formula, symmetry, case, theory, remark, result, experiment
Sm2Ti2O5S2, "I4/mmm, tetragonal", geometry: r2SCAN, r2SCANh, 4f levels left out, theoretical band gap 1.84 eV, band gap 2.1 eV
ZrPd, Cmcm, -, BLYP, -, unit cell dimension a 3.488 Å; unit-cell parameter b 10.547 Å; cell parameter along the c axis 4.378 Å, -
Ba8Sn4S15, "Pca2_1, orthorhombic", -, r2SCAN+D3, -, unit cell dimension a 28.725 Å; unit-cell parameter b 8.516 Å; cell parameter along the c axis 25.436 Å, -
CdCl2-type ferrous chloride, -, -, vdW-DF-cx, -, spin magnetic moment of Fe 3.41 μB, "ordered moment 4.4 μB (hexagonal, for Fe, neutron diffraction)"
LuAu2, I4/mmm, -, SCAN, -, ΔEf -1.05 eV/atom, -
CsCl-type TmCd, Pm-3m, -, r2SCANh, -, V/N 24.7 Å³ per atom, volume 24.21 Å³/atom (diffraction)
rhodium silicide, "P2_1/c, monoclinic", -, LAK, -, theoretical band gap 0.00 eV, -
cubic Laves phase GdFe2, -, -, DFT (PBEsol), -, ΔEf -0.07 eV/atom, "formation enthalpy -35 kJ/mol, or -0.12 eV per atom (at 298 K, by solution calorimetry)"
orthorhombic gadolinium aluminate, -, -, revPBE+D3, -, B0 190 GPa, bulk modulus 203 GPa
Ba2HgS5, "Pnma, orthorhombic", -, SCAN, -, unit cell dimension a 12.181 Å; unit-cell parameter b 8.709 Å; cell parameter along the c axis 8.431 Å, "a = 12.19, b = 8.677, c = 8.371 Å (293 K, diffraction, on the paper's own axes)"
GdAs, Fm-3m, -, r2SCAN meta-GGA, -, spin magnetic moment of Gd 7.03 μB, -
CaPtO3, Cmcm, -, HSEsol, -, C33 371 GPa; C44 76.2 GPa; C66 98.8 GPa, -